First-principles data

In the lab, SrAg2Ge2 (I4/mmm) shows a volume of 21.49 Å³/atom (diffraction). When SrAg2Ge2 (space group I4/mmm) is calculated with HSE06 hybrid DFT, the cell volume per atom is 21.7 Å³ per atom. We ran r2SCAN meta-GGA on orthorhombic NbInTlCsTe₄ (space group I222, no. 23) and found that its cell volume per atom is 40.0 Å³ per atom. When monoclinic ordered Cd₀.₇₅Hg₀.₂₅O (space group P2/m, no. 10) is calculated with r2SCAN+D3(BJ), the cell volume per atom is 13.2 Å³ per atom. When CuAgZnSiSTe3 (space group P1) (+1.6% biaxial strain in the (001) plane) is calculated with HSE06 hybrid DFT, the cell volume per atom is 26.4 Å³ per atom. We ran optPBE-vdW on rhombohedral ordered Ge₀.₃₇₅Si₀.₆₂₅ (space group R3m, no. 160) (+1.6% uniaxial deformation along [0001]) and found that its cell volume per atom is 22.0 Å³ per atom. When cubic CdFeCs₂C₆N₆ (space group Fm3̄m, no. 225) is calculated with DFT (PBEsol), the cell volume per atom is 19.0 Å³ per atom. When NiY (Pnma) is measured, the volume is 20.34 Å³/atom (diffraction). When orthorhombic NiY (space group Cmcm, no. 63) is calculated with DFT (PBEsol), the cell volume per atom is 19.3 Å³ per atom. We ran PET-MAD-S 1.6 (machine-learned potential) on tetragonal ZnMg₅O₆ (space group P4/mmm, no. 123) (+3% (001) biaxial strain) and found that its cell volume per atom is 9.7 Å³ per atom. Measurements on unstrained MgCO3 (R-3c) find a volume of 9.32 Å³/atom (diffraction). We ran DFT (PBEsol) on magnesite (MgCO₃) (space group R3̄c, no. 167) (-1.5% uniaxial deformation along [11̄00]) and found that its cell volume per atom is 9.2 Å³ per atom. We ran DFT-LDA on rhombohedral Al₃NiMo₂ (space group R3̄m, no. 166) and found that its cell volume per atom is 13.3 Å³ per atom. We ran optB88-vdW on tetragonal AgCrHf (space group P4/nmm, no. 129) and found that its cell volume per atom is 16.7 Å³ per atom. When tetragonal CoHf₂ (space group I4/mcm, no. 140) is calculated with SCAN+rVV10, the cell volume per atom is 17.1 Å³ per atom.